First-principles data

As measured, AlBaHSi (P3m1) has a = 4.309 Å (powder). AlBaHSi (P3m1, no. 156) was studied in PBEsol, where its density ρ equals 3.945 g/cc, its mean distance to the closest neighbouring atom equals 2.140 Å, its a-axis lattice constant equals 4.300 Å, its lattice parameter c equals 5.084 Å and its ⟨d⟩ from the Ba site to its 3 NNs equals 2.558 Å.
Al2PSb (P3m1, no. 156) was studied in PBEsol, where its density ρ equals 3.490 g/cc, its mean distance to the closest neighbouring atom equals 2.452 Å, its a-axis lattice constant equals 4.095 Å, its lattice parameter c equals 6.774 Å and its ⟨d⟩ from the Al site to its 4 NNs equals 2.524 Å.
Experiment gives unstrained RuSi (β, B2, Pm-3m) a density of 8.5 g/cm³. CsCl-type RuSi (uniaxially strained by +0.75% along [110]) was studied in PBEsol, where its density ρ equals 8.689 g/cc, its mean distance to the closest neighbouring atom equals 2.511 Å, its d_min(Si–first shell) equals 2.511 Å, its longest Si bond length in the first coordination shell equals 2.532 Å and its mean lateral strain ε_lat equals -0.273 %.
In experiments on CuScO2 (P63/mmc), a = 3.216, c = 11.407 Å (100 K, diffraction). 2H-CuScO2 (P63/mmc) was studied in PBEsol, where its density ρ equals 4.627 g/cc, its mean distance to the closest neighbouring atom equals 1.890 Å, its a-axis lattice constant equals 3.207 Å, its lattice parameter c equals 11.32 Å and its ⟨d⟩ from the Sc site to its 6 NNs equals 2.111 Å.
Experiment gives Ru2Si (orthorhombic, Pnma) a density of 9.75 g/cm³. Ru2Si (P-62m, no. 189) was studied in PBEsol, where its density ρ equals 9.620 g/cc, its mean distance to the closest neighbouring atom equals 2.355 Å, its a-axis lattice constant equals 6.034 Å, its lattice parameter c equals 3.781 Å and its mean first-shell distance ⟨R⟩ for the Ru site equals 2.628 Å.
Experiment gives NiTi (phase not stated) a density of 6450 kg/m³, or 6.45 g/cm³. NiTi (P4/nmm, no. 129) was studied in PBEsol, where its density ρ equals 6.728 g/cc, its mean distance to the closest neighbouring atom equals 2.473 Å, its a-axis lattice constant equals 3.063 Å, its lattice parameter c equals 5.607 Å and its ⟨d⟩ from the Ni site to its 9 NNs equals 2.540 Å.
Within PBEsol, GaN2Sc (P3m1, no. 156) is found to have a density ρ of 4.645 g/cc, a mean distance to the closest neighbouring atom of 1.984 Å, an a-axis lattice constant of 3.358 Å, a lattice parameter c of 5.223 Å and a ⟨d⟩ from the Ga site to its 4 NNs of 1.996 Å.
Measurements on unstrained YS (cubic, Fm-3m) find a density of 4.92 g/cm³. rock-salt YS (Fm-3m) (+1% uniaxial strain along [110]) was studied in PBEsol, where its density ρ equals 4.925 g/cc, its mean distance to the closest neighbouring atom equals 2.729 Å, its d_min(S–first shell) equals 2.729 Å, its longest S bond length in the first coordination shell equals 2.734 Å and its mean lateral strain ε_lat equals -0.384 %.